DFT results

2H-WSe2 (P63/mmc) (-3% uniaxial strain along [11-20]) was studied in HSEsol, where its computed energy gap equals 1.46 eV. Experimentally, unstrained WSe2 (2H, P63/mmc) has a band gap of 1.2 eV. AlBaLi2S4 (I222) (lattice fixed to that of BaAg2AlS4) was studied in PBEsol+D3(BJ), where its computed energy gap equals 0.00 eV. In4Se3S (R3m) (+0.5% uniaxial strain along [11-20]) was studied in LDA, where its computed energy gap equals 0.31 eV. Li3Mg2BiO6 (C2/m) was studied in HISS+SOC, where its computed energy gap equals 4.96 eV. Au2PtZn (Cmm2) was studied in r²SCAN, where its computed energy gap equals 0.00 eV. Within HSE, Al4NSb3 (Cm) is found to have a computed energy gap of 0.00 eV. Within HSE, CTiV (R-3m) is found to have a computed energy gap of 0.00 eV. Ga2Se2Te (I41md) (-1% uniaxial strain along [001]) was studied in GGA-PBEsol, where its computed energy gap equals 1.57 eV. Within B3LYP, Cd3Se2Te (Imm2) is found to have a computed energy gap of 1.37 eV. Within r²SCAN, BN (P-6m2) (-1.5% uniaxial strain along [1-100]) is found to have a computed energy gap of 4.94 eV. As measured, unstrained BN (P-6m2) has an optical gap of 6.04 eV (deep-UV cryogenic micro-photoluminescence of the exciton). Within MVS, beta-tritin tetranitride is found to have a computed energy gap of 1.12 eV. Experiment gives Sn3N4 (γ, spinel, Fd-3m) a band gap of 1.6 eV (direct, approximate). Within PBEsol+SOC, rock-salt stannous telluride (ε_biax = +1% in the (111) plane) (remark: doubtful: so small a gap may close between the k-points) is found to have a computed energy gap of 0.06 eV. As measured, unstrained SnTe (NaCl type, Fm-3m) has a band gap of 0.18 eV (at L). MgNi2Sn (Fm-3m) was studied in r²SCAN, where its computed energy gap equals 0.00 eV. Br3Ca (P-1) was studied in HSE, where its computed energy gap equals 3.07 eV. Within optB86b-vdW, body-centered cubic elemental tantalum (ε_biax = -1% in the (111) plane) is found to have a computed energy gap of 0.00 eV. In the lab, unstrained Ta (Im-3m) shows a band gap of 0 eV (a metal, no gap). Within rSCAN, ZrZn6 (Fm-3m) is found to have a computed energy gap of 0.00 eV.